Simulation summary

Calculations on NiRhAl$_{2}$ (P4/mmm, No. 123) with PET-OMAD-S (machine-learned potential) (remark: without LO-TO splitting) yield a highest Γ-point phonon frequency of 388 1/cm. Calculations on BeZnS$_{2}$ (P$\bar{4}$m2, No. 115) with DFT-PBEsol (remark: without LO-TO splitting) yield a highest Γ-point phonon frequency of 568 1/cm. With DFT-PBEsol, we obtain for Ca$_{2}$Pd$_{2}$Ag (Immm, No. 71) (remark: without LO-TO splitting) a highest Γ-point phonon frequency of 221 1/cm. With DFT-PBEsol, we obtain for alpha-boron suboxide (-3% (0001) biaxial strain) (remark: without LO-TO splitting) a highest Γ-point phonon frequency of 1212 1/cm. Calculations on TiNbC$_{2}$ (P$\bar{3}$m1, No. 164) with DFT (r2SCAN) (remark: without LO-TO splitting) yield a highest Γ-point phonon frequency of 662 1/cm. Calculations on rock-salt calcium sulfide (Fm$\bar{3}$m, No. 225) (P = 1 GPa) with DFT-PBEsol (remark: without LO-TO splitting) yield a highest Γ-point phonon frequency of 239 1/cm. In the lab, CaS (Fm-3m) at ambient pressure shows a highest zone-centre phonon of 229 cm⁻¹ (single crystal, infrared reflection). Calculations on RbBiS2 (R-3m) with PET-OMAD-S (machine-learned potential) (remark: without LO-TO splitting) yield a highest Γ-point phonon frequency of 247 1/cm. Calculations on ScLiGe (P6$_{3}$mc, No. 186) with SevenNet-l3i5 (machine-learned potential) (remark: doubtful; without LO-TO splitting) yield a highest Γ-point phonon frequency of 447 1/cm. With DFT-PBEsol, we obtain for rock-salt yttrium monosulfide (Fm$\bar{3}$m, No. 225) (remark: without LO-TO splitting) a highest Γ-point phonon frequency of 299 1/cm. With DFT (r2SCAN), we obtain for hcp cadmium (uniaxial strain ε = +0.8% along [0001]) (remark: without LO-TO splitting) a highest Γ-point phonon frequency of 81 1/cm. Calculations on zinc-blende SnGe with DFT-PBE (remark: without LO-TO splitting) yield a highest Γ-point phonon frequency of 220 1/cm. Calculations on chalcopyrite CuAlS2 (I-42d) with DFT-PBEsol (remark: without LO-TO splitting) yield a highest Γ-point phonon frequency of 436 1/cm. Experimentally, it has a highest zone-centre phonon of 446 cm⁻¹ (single crystal, 300 K, Raman scattering). Calculations on Sc3GaN4 (I4/mmm) with DFT-PBEsol (remark: without LO-TO splitting) yield a highest Γ-point phonon frequency of 557 1/cm. Calculations on BAl2P2As (I-4m2) with DFT-PBEsol (remark: without LO-TO splitting) yield a highest Γ-point phonon frequency of 629 1/cm. Calculations on BaLi5 (P6/mmm) with DFT-PBE (remark: without LO-TO splitting) yield a highest Γ-point phonon frequency of 325 1/cm. With DFT (r2SCAN), we obtain for PbHgO$_{2}$ (R$\bar{3}$m, No. 166) (remark: without LO-TO splitting) a highest Γ-point phonon frequency of 628 1/cm.